Computed values

AgCNS in Pnnm was studied in evGW0@PBEsol, where its computed maximum gap around the Fermi energy equals 3.717 eV and its computed energy gap between occupied and unoccupied states equals 3.717 eV. Experimentally, AgCNS (C2/c) has a band gap of 3.4 eV (powder, nanostructure, diffuse reflectance).
A neutral In vacancy (site 4 of 4) in In4Ga3As6Sb in #160 (42-atom supercell, referenced to the pure elements) was studied in TM (remark: doubtful: it includes the strain energy of another functional's geometry), where its E_f equals 2.9 eV.